We ran PET-OMat-S (machine-learned potential) on Co2Cu intermetallic [I4/mcm] and found that its atomic volume is 11.8 Å3/atom.
We ran PBEsol on the calcium lead titanium oxide CaPbTi2O6 [I-42m] and found that its atomic volume is 11.6 Å3/atom.
When Ag2CuSn [P21/m] is calculated with LDA, the total DOS at the Fermi energy is 0.236 states/eV per atom.
We ran PBEsol on the tin lead germanide SnPb6Ge7 [C2] and found that its average Pb-site bond length (4 nearest neighbors) is 2.736 Å.
When the indium aluminum oxide InAlO3 [R32] ((0001) biaxial strain, ε∥ = +1%, ε⊥ = 0) is calculated with PBEsol (remark: doubtful), the reciprocal of the direction-averaged inverse hole effective mass is 1.807 m_e.
When Ru2AsS [Pmm2] (on the lattice of Ru2PS) is calculated with LDA, the N(E) within ~0.2 eV of EF is 0.582 states/eV per atom and the mean Fermi speed is 3.201 10⁵ m/s.
We ran MACE-MPA-0 (machine-learned potential) on Ni3Cu4 intermetallic [I4/mmm] and found that its C44 is 97.75 GPa, its Poisson's ratio (Voigt–Reuss–Hill average) is 0.323, its longitudinal wave speed cL in a polycrystal is 5.187 km s⁻¹, its transverse wave speed cT in a polycrystalline solid is 2.651 km s⁻¹ and its ΘD (elastic) is 391.6 K.
We ran r2SCAN+rVV10 on Sb2STe2 [R3m] and found that its C13 is 21.41 GPa, its C33 is 38.64 GPa, its C44 is 22.92 GPa and its Poisson's ratio (Voigt–Reuss–Hill average) is 0.339.
In the lab, SnS2 (CdI2 type, P-3m1) shows a band gap of 2.21 eV (single crystal, 300 K, indirect, allowed transitions, optical absorption). When the tin sulfide SnS2 [I-42d] is calculated with PBE0@PBE, the calculated electronic band gap is 3.46 eV.
When anti-K2NiF4-type Ca4Bi2O (-3% uniaxial strain parallel to [001]) is calculated with PBE0@PBE, the calculated lowest direct bandgap is 2.562 eV.
We ran PBE+D3(BJ) on Hf2ZrS5Te [P3m1] (biaxially strained by +2.4% in the (0001) plane) and found that its lattice parameter a is 3.727 Å, its unit-cell parameter c is 17.55 Å, its D_calc is 5.790 g cm⁻³, its mean nearest-neighbour distance is 2.595 Å, its shortest S–X distance (X in the first shell) is 2.521 Å and its longest S–X distance (X = first-shell neighbor) is 2.584 Å.
When B4P2AsSb [Pmm2] is calculated with LDA, the formation energy is -0.07 eV per atom.
In experiments on Nb5Si3 (I4/mcm), the volume is 15.91 Å³/atom (diffraction). When Nb5Si3 [P63/mcm] is calculated with SevenNet-l3i5 (machine-learned potential), the atomic volume is 16.5 Å3/atom.
We ran PBE0@PBE on SnSiO4 [Cmmm] ((010) biaxial strain, ε∥ = +1.5%, ε⊥ = 0) and found that its calculated electronic band gap is 4.32 eV.
We ran LDA on a sheet of MnFeBr4 (+4% uniaxial strain in its plane, at right angles to a shortest lattice vector) (remark: doubtful: it includes the strain energy of another functional's geometry) and found that its strain energy per atom is 13.09 meV/atom.
When ZrGeO4 [Pmc21] is calculated with PBE, the reciprocal of the direction-averaged inverse hole effective mass is 3.062 m_e.